Relaxed structures from a DFT study of Ba on Ga's site in Ga2O3 (R-3c)

They can include metastable forms and reference structures, such as a clean host or a free molecule. Learned potentials proposed many of the starting structures, and made any amorphous part.

A periodic cell (BaGa75O114, charge +1, atomic moments summing to 1.8 μB), relaxed in r2SCAN:
190
Lattice="7.4783 10.0743 4.4812 12.4638 -1.4392 -4.4812 -4.9855 11.5135 -4.4812" pbc="T T T"
O 8.473 8.063 -7.854
O 5.237 10.216 -7.855
O 8.719 11.941 -7.855
Ba 7.477 10.07 -7.547
Ga 7.475 7.123 -6.34
Ga 4.925 11.546 -6.337
Ga 10.031 11.545 -6.338
O 9.222 4.429 -5.587
O 6.48 5.713 -5.587
O 11.485 5.767 -5.608
O 9.229 7.039 -5.566
O 4.227 7.056 -5.605
O 1.744 8.753 -5.607
O 11.713 8.765 -5.606
O 3.974 10.07 -5.565
O 1.717 11.381 -5.587
O 11.75 11.388 -5.587
O 4.201 13.114 -5.587
O 9.227 13.107 -5.565
O 6.49 14.394 -5.606
O 11.491 14.405 -5.587
O 9.201 15.696 -5.607
O 6.717 8.67 -5.52
O 9.071 10.116 -5.52
O 6.643 11.431 -5.519
Ga 7.486 4.3 -4.763
Ga 12.475 4.37 -4.784
Ga 0.039 8.595 -4.783
Ga 4.974 8.616 -4.751
Ga 9.988 8.632 -4.752
Ga 2.474 12.948 -4.764
Ga 7.468 12.967 -4.751
Ga 12.471 12.967 -4.763
Ga 9.917 17.251 -4.783
Ga 7.477 10.073 -4.254
Ga 12.431 1.584 -4.243
Ga 4.981 5.743 -4.182
Ga 9.966 5.754 -4.172
Ga -2.353 10.026 -4.243
Ga 2.493 10.075 -4.171
Ga 12.473 10.075 -4.182
Ga 4.976 14.397 -4.182
Ga 9.972 14.386 -4.171
Ga 12.352 18.606 -4.244
O 10.734 1.286 -3.356
O 8.231 3.005 -3.358
O 13.231 3.079 -3.372
O 5.968 4.31 -3.358
O 10.949 4.313 -3.369
O 3.249 5.624 -3.363
O 8.226 5.626 -3.355
O 13.217 5.649 -3.37
O 0.777 7.313 -3.37
O 10.727 7.324 -3.355
O -1.457 8.586 -3.372
O 3.472 8.631 -3.354
O 8.462 8.644 -3.353
O 13.443 8.635 -3.364
O 0.753 9.945 -3.368
O 5.747 9.933 -3.353
O -1.761 11.645 -3.356
O 3.252 11.646 -3.356
O 8.222 11.639 -3.353
O 13.222 11.646 -3.357
O 10.953 12.944 -3.355
O 0.98 12.952 -3.358
O 3.241 14.259 -3.357
O 8.232 14.261 -3.354
O 13.219 14.258 -3.358
O 5.739 15.957 -3.364
O 10.729 15.958 -3.369
O 8.438 17.254 -3.37
O 13.457 17.284 -3.356
O 10.658 18.552 -3.371
O 8.365 0.051 -3.313
O 5.727 7.3 -3.334
O 10.752 9.942 -3.335
O 5.952 12.973 -3.335
O -1.645 14.312 -3.315
O 15.707 15.849 -3.314
Ga 4.98 2.888 -2.543
Ga 9.969 2.879 -2.535
Ga 14.959 2.897 -2.522
Ga -2.48 7.181 -2.523
Ga 2.502 7.194 -2.534
Ga 7.477 7.207 -2.542
Ga 12.457 7.202 -2.535
Ga 0.001 11.511 -2.534
Ga 4.996 11.505 -2.542
Ga 9.958 11.504 -2.542
Ga 14.948 11.501 -2.543
Ga 2.504 15.827 -2.542
Ga 7.472 15.82 -2.534
Ga 12.46 15.826 -2.534
Ga 9.95 20.138 -2.522
Ga 4.989 -0.003 -1.964
Ga 2.505 4.338 -1.967
Ga 12.45 4.323 -1.953
Ga 0.012 8.639 -1.952
Ga 14.928 8.632 -1.968
Ga 17.446 12.955 -1.964
Ga 4.997 17.244 -1.968
Ga -0.003 17.264 -1.963
Ga 9.969 17.253 -1.952
Ga 7.476 4.325 -1.942
Ga 4.99 8.635 -1.943
Ga 9.964 8.636 -1.943
Ga 2.501 12.945 -1.942
Ga 7.477 12.944 -1.942
Ga 12.454 12.944 -1.941
O 1.519 2.903 -1.181
O 16.665 8.496 -1.181
O 4.248 18.816 -1.181
O 4.247 1.57 -1.121
O 6.497 2.879 -1.12
O -0.749 4.214 -1.14
O 4.233 4.191 -1.126
O 9.211 4.191 -1.124
O 1.744 5.896 -1.128
O 6.718 5.889 -1.113
O 11.7 5.884 -1.131
O 16.663 5.877 -1.14
O 4.007 7.2 -1.114
O 8.984 7.199 -1.117
O 13.96 7.194 -1.128
O 1.739 8.508 -1.13
O 6.72 8.502 -1.109
O 11.698 8.502 -1.114
O 4.236 10.202 -1.117
O 9.215 10.201 -1.109
O 14.192 10.202 -1.126
O 1.517 11.51 -1.124
O 6.496 11.512 -1.109
O 11.479 11.505 -1.113
O 16.455 11.525 -1.121
O 4.235 12.82 -1.114
O 9.211 12.813 -1.117
O 14.196 12.819 -1.119
O 1.739 14.516 -1.119
O 6.725 14.513 -1.114
O 11.702 14.514 -1.124
O 4.006 15.822 -1.126
O 8.992 15.824 -1.13
O 1.729 17.12 -1.121
O 6.727 17.125 -1.128
O 6.516 20.125 -1.139
Ga 2.537 1.48 -0.343
Ga 4.982 5.762 -0.304
Ga 9.968 5.757 -0.307
Ga 2.495 10.072 -0.307
Ga 7.477 10.072 -0.318
Ga 12.456 10.064 -0.304
Ga 17.388 10.089 -0.344
Ga 4.993 14.387 -0.304
Ga 9.967 14.386 -0.307
Ga 2.508 18.643 -0.34
Ga 5.031 2.899 0.282
Ga 2.49 7.197 0.289
Ga 7.476 7.188 0.288
Ga 12.46 7.19 0.288
Ga 4.981 11.514 0.287
Ga 9.974 11.513 0.287
Ga 14.912 11.538 0.282
Ga 2.489 15.776 0.284
Ga 7.48 15.829 0.289
O 5.757 4.466 1.116
O 3.48 5.765 1.118
O 8.456 5.75 1.111
O 5.75 7.085 1.146
O 10.732 7.052 1.099
O 3.234 8.763 1.099
O 8.227 8.764 1.131
O 13.205 8.763 1.118
O 5.97 10.076 1.131
O 10.927 10.069 1.146
O 3.246 11.384 1.112
O 8.234 11.375 1.131
O 13.191 11.384 1.116
O 5.754 13.061 1.146
O 10.729 13.08 1.112
O 3.483 14.363 1.117
O 8.465 14.401 1.099
O 5.745 15.688 1.118
Ga 4.957 8.65 1.914
Ga 9.968 8.6 1.914
Ga 7.506 12.964 1.914
Ga 7.477 10.071 2.491
O 6.523 8.665 3.455
O 9.171 9.948 3.454
O 6.738 11.601 3.455

A periodic cell (BaGa75O114, charge +3), relaxed in r2SCAN with forces of up to 0.27 eV/Å left:
190
Lattice="7.4783 10.0743 4.4812 12.4638 -1.4392 -4.4812 -4.9855 11.5135 -4.4812" pbc="T T T"
O 5.13 10.23 -7.86
O 8.737 11.81 -7.898
Ba 7.277 10.082 -7.739
O 9.068 8.83 -6.979
Ga 10.148 11.629 -6.531
Ga 4.949 11.557 -6.277
Ga 7.474 7.137 -6.227
O 9.237 9.822 -5.908
O 9.211 4.452 -5.606
O 6.478 5.714 -5.583
O 11.494 5.772 -5.6
O 4.238 7.061 -5.632
O 1.762 8.758 -5.608
O 11.755 8.757 -5.591
O 3.984 10.077 -5.559
O 1.742 11.402 -5.586
O 11.76 11.401 -5.595
O 4.221 13.125 -5.578
O 9.257 13.058 -5.61
O 6.508 14.379 -5.608
O 11.497 14.407 -5.599
O 9.203 15.679 -5.611
O 9.239 7 -5.502
O 6.708 8.701 -5.521
O 6.694 11.386 -5.541
Ga 7.488 4.299 -4.753
Ga 12.492 4.363 -4.792
Ga 0.063 8.609 -4.782
Ga 7.502 12.934 -4.786
Ga 2.493 12.973 -4.75
Ga 12.5 12.987 -4.77
Ga 9.899 17.244 -4.793
Ga 10.091 8.533 -4.654
Ga 4.952 8.603 -4.749
Ga 12.295 18.598 -4.286
Ga 12.464 1.567 -4.247
Ga 4.983 5.74 -4.175
Ga 7.377 10.042 -4.207
Ga 2.515 10.094 -4.161
Ga 12.493 10.094 -4.184
Ga -2.22 10.163 -4.211
Ga 5.013 14.413 -4.169
Ga 9.991 14.38 -4.188
Ga 9.981 5.703 -4.147
O 8.272 11.572 -3.452
O -1.551 11.779 -3.458
O 10.752 1.246 -3.357
O 8.257 3 -3.359
O 13.243 3.057 -3.376
O 5.989 4.318 -3.362
O 10.966 4.284 -3.365
O 3.249 5.645 -3.38
O 13.223 5.638 -3.363
O 0.775 7.33 -3.368
O -1.457 8.638 -3.368
O 3.478 8.635 -3.357
O 13.446 8.647 -3.358
O 8.475 8.656 -3.396
O 10.741 9.938 -3.381
O 0.784 9.954 -3.365
O 3.267 11.669 -3.352
O 13.229 11.672 -3.365
O 1.031 13.002 -3.355
O 10.974 12.954 -3.364
O 8.247 14.243 -3.374
O 13.247 14.306 -3.355
O -1.624 14.382 -3.382
O 10.748 15.969 -3.387
O 8.438 17.256 -3.375
O 13.518 17.391 -3.36
O 10.641 18.554 -3.378
O 8.378 0.037 -3.31
O 8.238 5.623 -3.346
O 5.739 7.306 -3.343
O 10.738 7.283 -3.304
O 5.707 9.941 -3.331
O 5.985 12.964 -3.344
O 3.285 14.291 -3.341
O 5.742 15.98 -3.345
O 15.71 16.128 -3.318
Ga 4.989 2.907 -2.562
Ga 9.968 11.51 -2.561
Ga 14.955 11.536 -2.558
Ga 9.986 2.857 -2.524
Ga 14.97 2.929 -2.541
Ga -2.462 7.224 -2.521
Ga 2.506 7.208 -2.539
Ga 7.485 7.21 -2.537
Ga 12.483 7.198 -2.512
Ga 0.098 11.537 -2.524
Ga 4.993 11.536 -2.521
Ga 2.519 15.843 -2.531
Ga 7.476 15.821 -2.543
Ga 12.473 15.856 -2.533
Ga 9.945 20.132 -2.503
Ga 5.023 0.028 -1.974
Ga 2.522 4.364 -1.989
Ga 14.93 8.649 -1.975
Ga 7.476 12.973 -1.96
Ga 17.46 12.984 -1.967
Ga -0.013 17.265 -1.992
Ga 9.969 17.253 -1.963
Ga 7.501 4.335 -1.929
Ga 12.449 4.323 -1.945
Ga 0.034 8.643 -1.947
Ga 9.975 8.643 -1.901
Ga 4.992 8.651 -1.933
Ga 2.526 12.99 -1.934
Ga 12.453 12.962 -1.944
Ga 5.004 17.312 -1.924
O 4.282 1.616 -1.173
O 1.519 2.928 -1.194
O 4.255 4.221 -1.156
O 16.656 5.879 -1.16
O 16.678 8.507 -1.199
O 9.208 12.814 -1.152
O 6.553 20.149 -1.154
O 6.526 2.896 -1.124
O -0.743 4.211 -1.137
O 9.233 4.203 -1.113
O 1.755 5.907 -1.134
O 6.741 5.907 -1.109
O 11.709 5.889 -1.106
O 4.018 7.216 -1.119
O 8.994 7.209 -1.107
O 13.966 7.205 -1.129
O 1.756 8.52 -1.128
O 6.738 8.52 -1.123
O 11.706 8.513 -1.102
O 4.246 10.226 -1.107
O 9.219 10.212 -1.123
O 14.209 10.22 -1.129
O 1.543 11.539 -1.119
O 6.514 11.534 -1.127
O 11.482 11.506 -1.134
O 16.455 11.557 -1.129
O 14.198 12.832 -1.125
O 4.251 12.854 -1.104
O 6.724 14.538 -1.121
O 11.707 14.528 -1.13
O 1.768 14.55 -1.108
O 8.99 15.831 -1.146
O 4.006 15.9 -1.072
O 1.705 17.121 -1.124
O 6.732 17.155 -1.118
O 4.232 18.92 -1.011
Ga 2.571 1.536 -0.404
Ga 17.385 10.126 -0.394
Ga 2.452 18.627 -0.39
Ga 4.995 5.782 -0.321
Ga 9.976 5.763 -0.28
Ga 2.506 10.086 -0.306
Ga 7.482 10.095 -0.337
Ga 12.472 10.08 -0.308
Ga 4.995 14.427 -0.301
Ga 9.968 14.393 -0.331
Ga 5.068 2.932 0.264
Ga 2.491 7.213 0.278
Ga 7.488 7.208 0.289
Ga 12.459 7.205 0.308
Ga 4.985 11.541 0.289
Ga 9.986 11.528 0.27
Ga 14.922 11.554 0.266
Ga 7.485 15.847 0.282
Ga 2.514 15.857 0.321
O 5.782 4.497 1.105
O 3.49 5.79 1.106
O 5.763 7.109 1.144
O 10.722 7.084 1.148
O 3.232 8.782 1.093
O 8.249 8.779 1.142
O 13.217 8.778 1.117
O 5.979 10.091 1.114
O 10.941 10.101 1.145
O 3.253 11.412 1.115
O 8.244 11.395 1.119
O 13.214 11.398 1.101
O 5.755 13.091 1.142
O 10.732 13.101 1.088
O 3.488 14.425 1.127
O 8.471 14.417 1.082
O 5.746 15.728 1.12
O 8.472 5.8 1.168
Ga 4.953 8.667 1.876
Ga 9.984 8.655 1.942
Ga 7.512 12.991 1.895
Ga 7.493 10.089 2.446
O 6.736 11.6 3.433
O 6.547 8.692 3.456
O 9.19 9.974 3.477

A periodic cell (BaGa75O114, charge +2, atomic moments summing to 0.9 μB), relaxed in r2SCAN:
190
Lattice="7.4783 10.0743 4.4812 12.4638 -1.4392 -4.4812 -4.9855 11.5135 -4.4812" pbc="T T T"
O 5.086 10.257 -7.876
O 8.731 11.857 -7.916
Ba 7.32 10.038 -7.738
O 9.123 8.725 -7.003
Ga 10.123 11.627 -6.565
Ga 4.958 11.556 -6.299
Ga 7.509 7.142 -6.221
O 9.229 9.784 -5.952
O 9.216 4.435 -5.605
O 6.487 5.722 -5.587
O 11.508 5.77 -5.604
O 4.24 7.065 -5.638
O 1.762 8.762 -5.613
O 11.759 8.757 -5.596
O 3.99 10.08 -5.56
O 1.736 11.404 -5.583
O 11.744 11.403 -5.605
O 4.229 13.122 -5.58
O 9.263 13.067 -5.611
O 6.512 14.382 -5.611
O 11.502 14.418 -5.599
O 9.209 15.686 -5.617
O 9.245 6.956 -5.456
O 6.715 8.692 -5.513
O 6.699 11.386 -5.547
Ga 7.492 4.298 -4.756
Ga 12.498 4.364 -4.79
Ga 0.064 8.612 -4.784
Ga 4.959 8.604 -4.752
Ga 7.509 12.937 -4.796
Ga 2.498 12.972 -4.758
Ga 12.492 12.984 -4.782
Ga 9.9 17.25 -4.796
Ga 10.082 8.529 -4.683
Ga 12.292 18.618 -4.285
Ga 12.482 1.564 -4.228
Ga 4.988 5.743 -4.181
Ga 7.383 10.04 -4.221
Ga 2.519 10.099 -4.169
Ga 12.481 10.096 -4.195
Ga -2.225 10.164 -4.192
Ga 5.017 14.415 -4.175
Ga 9.992 14.386 -4.198
Ga 9.976 5.703 -4.132
O 8.275 11.573 -3.462
O -1.547 11.785 -3.465
O 10.752 1.26 -3.358
O 8.251 3.001 -3.362
O 13.245 3.081 -3.38
O 5.986 4.317 -3.368
O 10.964 4.29 -3.36
O 3.253 5.651 -3.388
O 13.225 5.654 -3.365
O 0.791 7.331 -3.377
O -1.437 8.62 -3.379
O 3.482 8.642 -3.362
O 8.477 8.655 -3.395
O 13.445 8.657 -3.363
O 10.735 9.938 -3.391
O 0.789 9.96 -3.368
O 3.274 11.671 -3.354
O 13.227 11.673 -3.375
O 1.044 13.006 -3.357
O 10.973 12.959 -3.367
O 8.248 14.247 -3.376
O 13.249 14.31 -3.359
O -1.587 14.395 -3.381
O 10.75 15.973 -3.389
O 8.433 17.26 -3.382
O 13.514 17.395 -3.368
O 10.635 18.556 -3.383
O 8.349 0.061 -3.3
O 8.231 5.615 -3.331
O 5.736 7.306 -3.339
O 10.741 7.293 -3.303
O 5.715 9.941 -3.334
O 5.989 12.967 -3.347
O 3.291 14.296 -3.341
O 5.741 15.983 -3.349
O 15.717 16.126 -3.314
Ga 4.984 2.906 -2.563
Ga 14.976 2.921 -2.556
Ga 9.972 11.51 -2.568
Ga 14.953 11.538 -2.56
Ga 9.983 2.858 -2.53
Ga -2.454 7.224 -2.504
Ga 2.513 7.214 -2.544
Ga 7.483 7.21 -2.539
Ga 12.483 7.207 -2.517
Ga 0.096 11.547 -2.532
Ga 4.999 11.536 -2.527
Ga 2.522 15.849 -2.533
Ga 7.476 15.827 -2.55
Ga 12.481 15.865 -2.54
Ga 9.945 20.143 -2.507
Ga 5.016 0.039 -1.969
Ga 12.455 4.327 -1.951
Ga 2.53 4.374 -1.999
Ga 0.037 8.644 -1.956
Ga 14.927 8.657 -1.982
Ga 7.478 12.978 -1.965
Ga 12.452 12.968 -1.955
Ga 17.464 12.979 -1.964
Ga -0.01 17.272 -1.992
Ga 9.97 17.259 -1.972
Ga 7.501 4.338 -1.931
Ga 9.973 8.645 -1.915
Ga 4.995 8.655 -1.935
Ga 2.53 12.994 -1.94
Ga 5.003 17.319 -1.922
O 4.274 1.627 -1.175
O 1.528 2.948 -1.218
O 4.261 4.231 -1.165
O 16.658 5.887 -1.159
O 16.676 8.514 -1.212
O 9.212 12.818 -1.16
O 8.992 15.835 -1.156
O 6.53 2.9 -1.123
O -0.74 4.212 -1.131
O 9.234 4.203 -1.111
O 1.76 5.917 -1.139
O 6.742 5.912 -1.105
O 11.71 5.893 -1.107
O 4.02 7.224 -1.119
O 8.994 7.212 -1.107
O 13.966 7.212 -1.132
O 1.76 8.525 -1.135
O 6.74 8.524 -1.122
O 11.705 8.519 -1.106
O 4.246 10.232 -1.111
O 9.22 10.215 -1.128
O 14.2 10.224 -1.138
O 1.541 11.548 -1.125
O 6.517 11.538 -1.132
O 11.483 11.512 -1.141
O 16.455 11.551 -1.135
O 14.195 12.835 -1.134
O 4.255 12.859 -1.107
O 6.724 14.543 -1.127
O 11.709 14.535 -1.137
O 1.766 14.552 -1.114
O 4.007 15.903 -1.072
O 1.709 17.123 -1.123
O 6.735 17.157 -1.126
O 6.551 20.154 -1.148
O 4.227 18.922 -1.009
Ga 2.56 1.566 -0.385
Ga 17.393 10.13 -0.391
Ga 2.447 18.629 -0.388
Ga 4.997 5.788 -0.321
Ga 9.977 5.767 -0.281
Ga 2.502 10.094 -0.312
Ga 7.485 10.101 -0.336
Ga 12.468 10.084 -0.307
Ga 4.998 14.432 -0.298
Ga 9.968 14.399 -0.338
Ga 5.078 2.939 0.267
Ga 2.492 7.22 0.276
Ga 7.489 7.215 0.29
Ga 12.454 7.212 0.307
Ga 4.989 11.548 0.287
Ga 9.987 11.53 0.268
Ga 14.916 11.556 0.262
Ga 2.513 15.858 0.319
Ga 7.486 15.854 0.277
O 5.791 4.509 1.103
O 3.494 5.797 1.104
O 5.764 7.119 1.145
O 3.233 8.789 1.087
O 8.249 8.785 1.143
O 13.211 8.783 1.118
O 5.983 10.099 1.11
O 10.94 10.102 1.14
O 3.253 11.417 1.103
O 8.245 11.401 1.113
O 13.208 11.403 1.096
O 5.762 13.095 1.141
O 10.736 13.108 1.071
O 3.488 14.426 1.122
O 8.47 14.426 1.07
O 5.748 15.729 1.121
O 8.475 5.806 1.167
O 10.719 7.091 1.153
Ga 4.955 8.676 1.877
Ga 7.52 13 1.902
Ga 9.981 8.668 1.955
Ga 7.498 10.098 2.452
O 6.543 8.692 3.446
O 6.74 11.607 3.424
O 9.203 9.983 3.459

A periodic cell (BaGa31O48, charge +3), relaxed in HSE06 with forces of up to 0.31 eV/Å left:
80
Lattice="-4.9855 -8.6352 0 -9.971 0 0 -4.9855 -2.8784 -8.9624" pbc="T T T"
Ga -7.62 -4.472 -8.815
Ga -9.985 -8.555 -8.702
Ga -12.205 -4.221 -8.698
Ga -14.929 -8.585 -8.643
O -8.75 -9.874 -7.882
O -9.186 -7.037 -7.873
O -11.47 -5.763 -7.861
O -9.255 -4.474 -7.871
O -7.227 -2.786 -7.854
O -11.53 -2.623 -7.936
O -13.975 -10.013 -7.793
O -11.685 -8.795 -7.81
O -16.611 -8.622 -7.845
O -14.203 -6.914 -7.799
O -6.419 -5.644 -7.831
Ba -5.236 -2.893 -7.728
Ga -12.444 -7.187 -7.019
Ga -7.462 -7.125 -7.014
O -13.445 -3.97 -6.995
Ga -9.909 -2.891 -6.995
Ga -17.28 -9.948 -6.543
Ga -9.97 -5.783 -6.426
Ga -12.529 -9.995 -6.277
Ga -14.972 -5.841 -6.205
O -13.177 -3.122 -5.923
O -15.695 -10.216 -5.574
O -13.279 -8.467 -5.558
O -8.213 -8.539 -5.615
O -10.957 -7.222 -5.612
O -8.235 -5.915 -5.611
O -10.691 -4.227 -5.594
O -8.473 -2.877 -5.56
O -10.802 -10.211 -5.543
O -15.973 -7.238 -5.543
O -13.207 -5.937 -5.539
O -5.78 -4.274 -5.505
Ga -9.959 -8.668 -4.843
Ga -14.992 -8.663 -4.737
Ga -12.362 -4.439 -4.691
Ga -7.534 -4.367 -4.749
Ga -12.481 -7.25 -4.16
Ga -7.507 -7.227 -4.172
Ga -9.969 -2.894 -4.177
Ga -5.146 -2.921 -4.212
O -4.26 -1.383 -3.495
O -9.239 -7.355 -3.383
O -4.017 -4.292 -3.426
O -11.719 -3.011 -3.38
O -11.534 -8.652 -3.303
O -6.517 -8.667 -3.339
O -14.231 -7.339 -3.311
O -11.724 -5.671 -3.337
O -6.761 -5.679 -3.296
O -9.015 -4.335 -3.333
O -6.801 -3.036 -3.31
O -9.244 -1.321 -3.311
Ga -2.583 -1.449 -2.664
Ga -9.981 -5.786 -2.555
Ga -4.992 -5.729 -2.589
Ga -7.519 -1.455 -2.519
Ga -14.988 -8.641 -1.988
Ga -10.005 -8.626 -2.005
Ga -12.492 -4.331 -1.978
Ga -7.505 -4.294 -1.931
O -8.271 -8.794 -1.207
O -10.698 -7.045 -1.153
O -13.482 -5.745 -1.173
O -3.288 -2.774 -1.197
O -5.941 -1.464 -1.173
O -8.5 -5.697 -1.082
O -10.773 -4.474 -1.149
O -5.758 -4.47 -1.137
O -13.275 -8.775 -0.974
O -5.773 -7.157 -0.987
O -8.252 -2.704 -1.02
O -10.909 -1.414 -0.987
Ga -7.587 -7.167 -0.389
Ga -12.415 -7.131 -0.405
Ga -10.016 -2.987 -0.391
Ga -5.012 -2.917 -0.323

A periodic cell (BaGa31O48, charge +3), relaxed in HSE06 with forces of up to 0.33 eV/Å left:
80
Lattice="-4.9855 -8.6352 0 -9.971 0 0 -4.9855 -2.8784 -8.9624" pbc="T T T"
Ga -7.691 -4.356 -8.786
Ga -12.181 -4.212 -8.765
Ga -9.964 -8.55 -8.656
Ga -14.933 -8.536 -8.692
O -11.553 -2.618 -7.954
O -8.741 -9.797 -7.922
O -9.192 -6.998 -7.868
O -11.502 -5.745 -7.854
O -6.461 -5.577 -7.85
O -9.314 -4.463 -7.85
O -7.466 -2.566 -7.934
O -11.696 -8.764 -7.824
O -16.568 -8.561 -7.841
O -14.212 -6.858 -7.783
O -14.109 -9.969 -7.667
Ba -5.216 -3.004 -7.741
Ga -12.443 -7.192 -7.01
Ga -7.459 -7.067 -7.037
O -13.247 -4.1 -6.893
Ga -9.968 -2.914 -6.941
Ga -17.3 -9.868 -6.611
Ga -9.98 -5.787 -6.419
Ga -12.488 -10.035 -6.291
Ga -14.947 -5.878 -6.16
O -13.108 -3.193 -5.971
O -15.756 -10.238 -5.576
O -10.762 -10.246 -5.56
O -13.267 -8.513 -5.563
O -8.216 -8.508 -5.624
O -10.95 -7.236 -5.614
O -8.234 -5.903 -5.613
O -15.972 -7.253 -5.538
O -13.2 -6.001 -5.465
O -5.742 -4.296 -5.493
O -10.719 -4.249 -5.547
O -8.483 -2.9 -5.541
Ga -9.947 -8.685 -4.858
Ga -14.99 -8.7 -4.759
Ga -7.519 -4.377 -4.747
Ga -12.369 -4.499 -4.602
Ga -7.498 -7.238 -4.181
Ga -9.973 -2.925 -4.157
Ga -5.143 -2.927 -4.183
Ga -12.481 -7.291 -4.148
O -4.235 -1.397 -3.518
O -6.511 -8.675 -3.355
O -9.236 -7.36 -3.393
O -4.012 -4.293 -3.416
O -11.519 -8.685 -3.323
O -14.225 -7.361 -3.314
O -11.72 -5.712 -3.3
O -6.756 -5.69 -3.287
O -9.008 -4.355 -3.314
O -6.804 -3.05 -3.319
O -11.713 -3.037 -3.343
O -9.247 -1.343 -3.333
Ga -9.981 -5.806 -2.569
Ga -4.981 -5.748 -2.562
Ga -2.569 -1.45 -2.65
Ga -7.527 -1.469 -2.542
Ga -14.974 -8.648 -2.016
Ga -10.014 -8.622 -2.019
Ga -12.484 -4.3 -1.928
Ga -7.502 -4.3 -1.925
O -8.278 -8.779 -1.265
O -10.706 -7.042 -1.153
O -13.472 -5.712 -1.197
O -3.288 -2.742 -1.167
O -5.922 -1.483 -1.202
O -8.492 -5.716 -1.06
O -10.749 -4.454 -1.144
O -5.766 -4.471 -1.127
O -13.254 -8.78 -1.012
O -5.715 -7.139 -1.031
O -8.264 -2.702 -1.038
O -10.932 -1.387 -1.022
Ga -7.496 -7.158 -0.483
Ga -12.446 -7.115 -0.412
Ga -10.042 -2.943 -0.393
Ga -5.009 -2.932 -0.315

A periodic cell (BaGa31O48, charge +2, net moment 1 μB), relaxed in HSE06 with forces of up to 0.16 eV/Å left:
80
Lattice="-4.9855 -8.6352 0 -9.971 0 0 -4.9855 -2.8784 -8.9624" pbc="T T T"
Ga -7.655 -4.36 -8.791
Ga -14.928 -8.532 -8.691
Ga -9.954 -8.531 -8.672
Ga -12.23 -4.249 -8.642
O -8.722 -9.751 -7.942
O -9.142 -7.005 -7.874
O -11.433 -5.819 -7.874
O -9.285 -4.469 -7.859
O -11.556 -2.626 -7.932
O -7.492 -2.57 -7.933
O -11.685 -8.771 -7.828
O -16.541 -8.591 -7.814
O -14.194 -6.895 -7.794
O -6.432 -5.586 -7.843
O -14.12 -9.976 -7.668
Ba -5.197 -2.91 -7.674
Ga -12.434 -7.204 -7
Ga -7.421 -7.103 -7.026
O -13.366 -4.283 -7.033
Ga -9.963 -2.932 -6.941
Ga -17.323 -9.955 -6.599
Ga -9.961 -5.811 -6.439
Ga -12.506 -10.039 -6.285
Ga -14.911 -5.816 -6.205
O -13.227 -3.257 -6.016
O -15.752 -10.241 -5.558
O -13.266 -8.52 -5.554
O -8.199 -8.544 -5.607
O -10.933 -7.246 -5.609
O -8.229 -5.921 -5.606
O -10.691 -4.256 -5.582
O -10.798 -10.222 -5.524
O -15.948 -7.214 -5.545
O -13.191 -6.034 -5.455
O -5.787 -4.295 -5.472
O -8.483 -2.904 -5.536
Ga -14.994 -8.679 -4.763
Ga -9.939 -8.68 -4.842
Ga -12.39 -4.447 -4.726
Ga -7.534 -4.383 -4.732
Ga -7.491 -7.229 -4.186
Ga -9.973 -2.902 -4.159
Ga -5.152 -2.93 -4.207
Ga -12.477 -7.269 -4.136
O -4.257 -1.393 -3.5
O -6.509 -8.665 -3.352
O -9.233 -7.354 -3.39
O -4.016 -4.286 -3.434
O -11.723 -3.014 -3.375
O -11.526 -8.661 -3.293
O -14.228 -7.356 -3.313
O -11.711 -5.661 -3.347
O -6.764 -5.685 -3.276
O -9.01 -4.344 -3.317
O -6.803 -3.031 -3.289
O -9.244 -1.336 -3.312
Ga -2.58 -1.44 -2.659
Ga -9.99 -5.794 -2.577
Ga -4.977 -5.736 -2.577
Ga -7.526 -1.449 -2.482
Ga -14.968 -8.64 -1.997
Ga -10.029 -8.621 -1.998
Ga -12.481 -4.297 -1.992
Ga -7.498 -4.289 -1.915
O -8.28 -8.773 -1.268
O -10.713 -7.028 -1.156
O -13.457 -5.707 -1.228
O -10.754 -4.443 -1.153
O -3.275 -2.738 -1.181
O -8.49 -5.715 -1.063
O -5.745 -4.466 -1.136
O -5.95 -1.458 -1.146
O -13.258 -8.777 -1.011
O -5.719 -7.127 -1.036
O -8.267 -2.709 -1.013
O -10.93 -1.375 -0.998
Ga -7.494 -7.156 -0.474
Ga -12.451 -7.119 -0.414
Ga -10.043 -2.938 -0.373
Ga -4.998 -2.911 -0.319
